Computed values

Task: estimate the HSE03 result for Na4O12I3Br (R3).
Answer: calculated electronic band gap 4.95 eV

Q: What does PBEsol give for the ScGaN2(11-20) surface (R3m) (9.9 Å thick)?
A: The calculated electronic band gap is 1.68 eV.

Task: estimate the r²SCAN result for the In2Te5(100) surface (I4/m) (12.0 Å thick).
Answer: calculated electronic band gap 1.22 eV

Task: estimate the PBE+D3 result for the wurtzite CuH(10-10) surface (4.9 Å thick) (remark: doubtful: so small a gap may close between the k-points).
Answer: calculated electronic band gap 0.06 eV

Task: estimate the PW91 result for a slab model of the (101) surface of CuAl2 (around 10 Å in thickness).
Answer: calculated electronic band gap 0.00 eV

Q: What does LDA give for the δ-WN(11-20) surface (P-6m2) (8.5 Å thick)?
A: The calculated electronic band gap is 0.00 eV.

Task: estimate the HSE06 result for an isolated sheet of Sb4SeSTe4 (Pm) (2L).
Answer: calculated electronic band gap 0.74 eV

Experiment gives SnS2 (P-3m1) a band gap of 2.27 eV (monolayer).
Q: What does LDA give for a sheet of 2H-SnS2 (P-3m1) (2 layers)?
A: The calculated electronic band gap is 1.34 eV.

When bulk PbBr2 (Pnma) is measured, the band gap is 4.1 eV (8 K, two-photon excitation spectroscopy).
Q: What does HSE06@PBE give for an isolated sheet of PbBr2 (Cmce) (1L)?
A: The calculated electronic band gap is 3.61 eV.

Q: What does PBE+D3(BJ) give for the ZnSiN2(11-20) surface (R-3m) (7.1 Å thick)?
A: The calculated electronic band gap is 0.18 eV.

Task: estimate the HSE06+D4 result for ZnHg4S5 (R3m).
Answer: calculated electronic band gap 0.64 eV

Q: What does PBEsol give for AlTaCSi (R3m)?
A: The calculated electronic band gap is 0.00 eV.